DFT results

Formula & Symmetry & Case & Theory & Result & expt. \\
\hline
Co6NiPt & Fm-3m & - & r2SCAN & ρ 10.94 g/cc; energy relative to competing phases 49 meV atom⁻¹; cohesive energy (E_coh) 4.86 eV/atom; DOS at the Fermi level 0.69 per eV per atom & - \\
CuC3NH4I & P-1 & - & r²SCAN+rVV10 & vacuum level difference across the freestanding monolayer 0.00 eV & - \\
LiGeTaO5 & Cc & - & r2SCAN & E_f -2.4 eV/atom & - \\
NaRu4P4 & P4/mmm & - & r²SCAN+rVV10 & E_f -0.6 eV/atom & - \\
Th2TeI2 & R-3m & - & r²SCAN+rVV10 & cell volume per atom 35 A^3/atom & - \\
Sn2IF3 & Cmcm & - & r²SCAN+rVV10 & cell volume per atom 22 A^3/atom & volume = 22.97 Å³/atom (diffraction) \\
KCu2TaSe4 & Ama2 & - & PBE & E_f -0.7 eV/atom & - \\
titanium dioxide (TiO2) & C2 & - & r²SCANh & theoretical band gap 4.0 eV & TiO2 (phase not stated): band gap = 3.0 eV (298 K) \\
Fe2Ir2H & I4/mmm & double counting: fixed, kelvin: 600 & PBEsol+DMFT at 600 K with a fixed double counting, paramagnetic & gap in the paramagnetic DMFT spectral function 0.0 eV; maximum persistent local magnetic moment along one axis in the paramagnetic state (DMFT) 2.1 μB; maximum instantaneous local moment along a single axis (DMFT) 2.52 μB & - \\
natroxalate (sodium oxalate) & - & - & r2SCAN & E_f -1.6 eV/atom & formation enthalpy = -1318 kJ/mol (298 K) \\
EuAuGa3 & I4mm & - & r2SCAN & cell volume per atom 20 A^3/atom & - \\
VPt2 & Cmcm & - & PBEsol & magnetization M 0.0 μ_B/atom & - \\